Simulation summary

According to rigid-ion Morse (force field), lithium niobate-type MgTiO3 has a mean atomic volume of 10 Å³/atom. Measurements on MgTiO3 (R-3) find a volume of 10.25 Å³/atom (diffraction).

According to r2SCAN+SOC, the body-centered cubic Au(311) surface (9.3 Å thick film) (remark: doubtful) has a density of states within about 0.2 eV of the Fermi energy of 0.281 states/eV per atom.

At the optB88-vdW level, Sc2Zr2O7 (No. 12) (remark: without LO-TO splitting) shows a maximum zone-center phonon frequency (no LO-TO splitting) of 886 cm^-1.

At the r2SCAN+rVV10 level, Zr6TeSSe10 (No. 1) shows an electron effective mass m* of 0.50 m_e.

According to r2SCAN+D3(BJ)-ATM, the K2Na2HgAs2(11-20) surface (No. 166) (10.6 Å thick film) has a surface formation energy of 0.4 J/m2.

At the hybrid DFT (HSE06) level, substitutional Cu on the Co site (CuCo) in Co2NiGa3 (No. 123) (sublattice concentration 1/8) (remark: doubtful: it includes the strain energy of another functional's geometry) shows a substitution energy of 0.4 eV.

At the DFT (r2SCAN) level, the Ti2NbSn(110) surface (No. 40) (6.4 Å thick film) shows a mean NN distance of 2.692 Å, a film thickness t from the outermost nuclear positions of 5.049 Å and a smallest interatomic separation of 2.588 Å.

According to r2SCAN+D3(BJ), a sheet of V2Sn3Se10 (C2/m) (2 layers) has a cleavage energy of 0.3 J/m2.

According to r2SCAN+SOC, the (100) surface of SrAuBi2 (P4/nmm) (7.1 Å film) (remark: doubtful: it includes the strain energy of another functional's geometry) has a surface formation energy of 0.5 J/m2.

According to DFT-PBEsol, the MgZn2Te3(010) surface (No. 9) (19.8 Å thick film) has an ionization energy of 5.3 eV.

At the OFR2 level, WV2O6 (P42/mnm) shows a total spin magnetic moment of the cell of 8 μB and a maximum local spin moment of 1.724 μB. Measurements on WV2O6 (P42/mnm) find an ordered moment of 0.9 μB (for V, neutron powder diffraction).

At the r2SCAN+rVV10 level, the Ti6CoCu(100) surface (No. 139) (6.3 Å thick film) shows a vacuum work function of 4.1 eV.